First-principles data

C38-type MnAlGe, (001) surface plane, 11.7 Å film / PBEsol / density of states within about 0.2 eV of the Fermi energy: 0.518 states/eV per atom / maximum local spin moment: 1.969 μ_B
tetragonal ordered CsCl0.5Br0.5 [P4/mmm], neutral bromine monovacancy, 32-atom cell, from the pure elements / PBEsol / energy of formation: 4.18 eV
trigonal AlWRu [P3m1] / PBEsol / density of states within about 0.4 eV of the Fermi energy: 0.691 states/eV per atom
Mg3CdF8 [P2/m] / HSE06 / computed largest energy gap near the Fermi level: 7.062 eV / computed energy gap between occupied and unoccupied states: 7.062 eV
rhombohedral ordered Ge0.5Si2.5N4 [R-3m] / r2SCAN / computed largest energy gap near the Fermi level: 3.030 eV / computed energy gap between occupied and unoccupied states: 3.030 eV
wurtzite CdS [P63mc], (10-10) surface, 10.9 Å film / PBE0@PBE / IP: 6.99 eV; vs experiment: CdS (P63mc): ionisation energy 7.21 eV
monoclinic ordered W0.5Mo0.5HfS2.5Se1.5 [Pm] / optB88-vdW / V/N: 21.2 Å^3/atom
bcc W / PBEsol / density of states within about 0.4 eV of the Fermi energy: 0.471 states/eV per atom / G_VRH: 157.7 GPa / VRH-averaged elastic modulus E: 407.1 GPa / single-crystal elastic constant C11: 546.2 GPa / single-crystal elastic constant C12: 214.1 GPa / single-crystal elastic constant C44: 152.3 GPa; vs experiment: shear modulus 157 GPa (polycrystal, 298 K), Young's modulus 407 GPa (bcc, 298 K), C11 522.4 GPa (single crystal, 300 K), C12 205.8 GPa (single crystal, 293 K, ultrasonic), C44 151 GPa (bcc, single crystal, 298 K)
monoclinic Sc5InN6 [C2/m], (100) surface plane, 9.5 Å film / PET-MAD-S 1.6 (machine-learned potential) / surface energy: 2.88 J/m^2
rhombohedral Y2O3 [R-3c], (0001) surface plane, 7.5 Å film / LDA / surface energy: 1.74 J/m^2; vs experiment: Y2O3 (cubic, Ia-3): mean surface energy 1.66 J/m² (surface enthalpy)
MgPbSSe [Cm], Cl substituting for S, under -1.6% of biaxial strain in the (11-20) plane, 11.1% Cl / PBE / computed largest energy gap near the Fermi level: 0.776 eV / computed energy gap between occupied and unoccupied states: 0.000 eV
TiCl3, sheet / RPBE / work function φ: 4.98 eV
monoclinic ordered Ge0.375Si0.625 [Pm] / r2SCAN / formation energy from the elements: 0.02 eV atom⁻¹
monoclinic Co3Ni2 [C2/m], (001) surface plane, 7.7 Å film / PBEsol / ⟨dNN⟩: 2.380 angstrom / slab thickness d between the centres of the outermost atoms: 6.783 angstrom / shortest interatomic distance: 2.348 angstrom
C54 TiGe2, (010) surface plane, 10.8 Å film / PET-OMAD-S (machine-learned potential) / surface energy: 1.58 J/m^2
NaYAgIn, (110) film, about 8 Å thick, with Zn for the outermost In / PBE / density of states within about 0.2 eV of the Fermi energy: 0.853 states/eV per atom
α-cristobalite SiO2 [P43212], (001) surface plane, 8.6 Å film / LDA / E_vac − E_CBM: 4.54 eV; vs experiment: SiO2 (amorphous): electron affinity 0.9 eV (298 K)
tetragonal Sc2AlN3 [I4/mmm], (110) surface plane, 4.4 Å film / r²SCANh / computed VBM–CBM gap: 2.24 eV
monoclinic ZrSnSe4 [P2/m], sheet, 1 layer / PBE+D3(BJ) / ⟨dNN⟩: 2.702 angstrom / vertical distance between the top and bottom atoms: 3.225 angstrom / unit-cell edge length a: 3.742 angstrom / length of lattice vector b: 6.700 angstrom
CsMgCl3 [P63/mmc], (10-10) surface, 18.7 Å film / PBE0@PBE / computed smallest valence-to-conduction band gap at the same k-point: 7.192 eV; vs experiment: bulk CsMgCl3 (P63/mmc): band gap 8.5 eV
V4Co2Ni2Si3Ge [Fmm2] / r2SCAN (remark: doubtful) / density of states within about 0.4 eV of the Fermi energy: 0.515 states/eV per atom / spin polarization P close to the Fermi level: 77.84 %
trigonal ordered Ge0.25Si0.75 [P3m1], neutral silicon monovacancy (next to 1 Ge and 3 Si), under -1.5% of biaxial strain in the (0001) plane, 36-atom cell, Si-rich / PBE / energy of formation: 3.00 eV
trigonal ordered Cd0.5Hg0.5S0.5Te0.5 [P3m1] / PBEsol / V/N: 29.6 Å^3/atom
Mo2Se3Te [P3m1], neutral Mo-on-Se antisite (site 1 of 3), 24-atom cell / LDA / computed largest energy gap near the Fermi level: 0.233 eV / computed energy gap between occupied and unoccupied states: 0.000 eV; vs experiment: Mo2Se3Te (alloy, P63/mmc): optical gap 1.42 eV (1 layer, photoluminescence peak)